Computed values

With DFT-PBE, we obtain for Ge3Si in P-6m2 a cell volume per atom of 23 Å³/atom.
With DFT-PBE, we obtain for Nb2Se8I in I422 a cell volume per atom of 28 Å³/atom.
Calculations on EuGe6C8 in Imm2 with PBE+U yield a formation energy of 0.7 eV atom⁻¹.
Calculations on La2LuAlO6 in C2/m (+1.6% uniaxial strain along [001]) with DFT-r2SCAN yield a calculated E_g^dir of 4.315 eV.
With DFT-r2SCAN, we obtain for AlGa3As4 in Amm2 a cell volume per atom of 23 Å³/atom.
Calculations on Pb4S3Se in Cmmm (+3% biaxial strain in the (001) plane) with PET-OMat-S (machine-learned potential) yield a frequency of the lowest Γ-point optical mode (negative values denote imaginary frequencies) of -67.65 cm^-1.
Calculations on CuKH2O2 in C2 (at 5 GPa) with PBE+D3(BJ) yield a calculated bandgap of 2.5 eV.
Calculations on L12 Rh3Hf (at 5 GPa) with DFT-PBE yield a calculated bandgap of 0.0 eV. In the lab, Rh3Hf (Cu3Au type, Pm-3m) at ambient pressure shows a band gap of 0 eV (a metal, no gap).
With PET-OMAD-S (machine-learned potential), we obtain for WN in P63/mmc a frequency of the lowest Γ-point optical mode (negative values denote imaginary frequencies) of 81.15 cm^-1.
With DFT-PBEsol, we obtain for Nb2TaHfN4 in P3m1 a cell volume per atom of 11 Å³/atom.
Calculations on Ni3CoSiGe3 in Pm with optB86b-vdW yield a near-Fermi-level density of states (DOS, window half-width ≈ 0.2 eV) of 0.331 states/eV per atom.
Calculations on CaBaSi4 in P-3m1 with DFT-PBEsol yield a calculated bandgap of 0.0 eV.
With HSE06@PBE, we obtain for an atomically thin sheet of MoS2 an ionization potential of 6.1 eV.
Calculations on MoHfTi2Si4 in Pmm2 with PET-OMAD-S (machine-learned potential) (remark: doubtful: it relaxed to a cell whose proportions differ from the given one's by over 8%) yield a formation energy of -0.5 eV atom⁻¹.
Calculations on ZrGe2O6 in C222 with DFT-PBEsol yield a formation energy of -2.2 eV atom⁻¹.
With GFN1-xTB (tight binding), we obtain for PbSnGe2Si16 in Pm (+3% biaxial strain in the (001) plane) a strain energy of 16.92 meV/atom and a mean in-plane stress σ_∥ (positive = tensile) of 3.662 GPa.
Calculations on a sheet of Hf3VSSe7 with MACE-MPA-0 (machine-learned potential) yield a formation energy of -1.2 eV atom⁻¹.
With PET-OMat-S (machine-learned potential), we obtain for Hf3NbC4 in Pm-3m a G_VRH of 180.0 GPa, an aggregate Young's modulus Y (VRH) of 433.6 GPa, an elastic stiffness coefficient c11 of 524.9 GPa, an elastic stiffness coefficient c12 of 104.5 GPa and an elastic stiffness coefficient c44 of 162.2 GPa.
Calculations on Sb2Se3 in Pnma (+1% uniaxial strain along [010]) with PBE+D3(BJ) yield a cell volume per atom of 26 Å³/atom. Measurements on unstrained Sb2Se3 (Pnma) find a volume of 27.09 Å³/atom (diffraction).
With MACE-MPA-0 (machine-learned potential), we obtain for W4ZrC5 in P-6m2 a compression modulus of 405 GPa.
With DFT-PBEsol, we obtain for β-Si3N4 in P63/m (at 2.5 GPa) a unit cell dimension a of 7.601 Å, a unit-cell parameter c of 2.902 Å, a ρ of 3.208 g/cc, a mean NN distance of 1.731 Å, a minimum distance from N to its nearest neighbors of 1.728 Å and a maximum first-shell bond length around nitrogen of 1.736 Å. Experiment gives Si3N4 (P63/m) at ambient pressure a density of 3.21 g/cm³ (ceramic, 298 K, hot-pressed with 1% MgO, buoyancy). Experiment gives Si3N4 (β, P63/m) at ambient pressure a = 7.607, c = 2.911 Å (ceramic, sintered with BeO and MgO additions, X-ray diffraction).
With DFT-PBE, we obtain for inverse Heusler Mn2NiSi in F-43m (remark: not the ground state) a near-Fermi-level density of states (DOS, window half-width ≈ 0.2 eV) of 0.856 states/eV per atom, an average electron speed at the Fermi level of 1.348 10⁵ m/s, a spin polarization ratio near the Fermi energy of 48.29 % and a maximum spin magnetic moment on a single atom of 2.757 μB.
Calculations on rocksalt TiC in Fm-3m (+2% uniaxial strain along [001]) with MEAM (force field) (remark: without LO-TO splitting) yield a highest Γ-point phonon frequency of 713 cm^-1.
With MACE-MPA-0 (machine-learned potential), we obtain for SnIrO4 in Cmmm (+2% biaxial strain in the (100) plane) a strain energy of 11.58 meV/atom and a mean in-plane stress σ_∥ (positive = tensile) of 7.362 GPa.
With SevenNet-l3i5 (machine-learned potential), we obtain for SnMgSi2O7 in C2 (remark: without LO-TO splitting) a highest Γ-point phonon frequency of 1115 cm^-1.
Calculations on beta-MgCl2 in P-3m1 with PET-OMat-S+D3(BJ) (machine-learned potential) yield a compression modulus of 24 GPa.
With PET-OMat-S (machine-learned potential), we obtain for L12 Al3Ti in Pm-3m a compression modulus of 101 GPa. In the lab, Al3Ti (I4/mmm) shows a bulk modulus of 97 GPa (ultrasonic pulse echo).
Calculations on AlGa5N3Sb3 in Pm with MACE-MPA-0 (machine-learned potential) (remark: without LO-TO splitting) yield a highest Γ-point phonon frequency of 658 cm^-1.
With DFT-PBE, we obtain for an atomically thin sheet of WTe2 a mean NN distance of 2.755 Å, a vertical height h between the lowest and highest atoms of 4.179 Å, a unit cell dimension a of 3.490 Å, a cell length b of 6.313 Å and a ⟨d⟩ from the W site to its 8 NNs of 2.798 Å.
With DFT-r2SCAN, we obtain for Pt2Co3Mn3 in P4mm (+1% biaxial strain in the (001) plane) (remark: not the ground state) a near-Fermi-level density of states (DOS, window half-width ≈ 0.2 eV) of 0.537 states/eV per atom, a spin polarization ratio near the Fermi energy of -40.26 %, a maximum spin magnetic moment on a single atom of 3.882 μB and a mean in-plane stress σ_∥ (positive = tensile) of 1.137 GPa.
With PBE+D3(BJ), we obtain for MoW3Se4Te4 in Pmm2 (-3% uniaxial strain along [001]) a strain energy of 10.25 meV/atom and an axial stress under uniaxial loading (tensile positive) of -4.947 GPa.
With LAK, we obtain for Al4InN5 in R3m an effective mass of electrons of 0.36 m_e.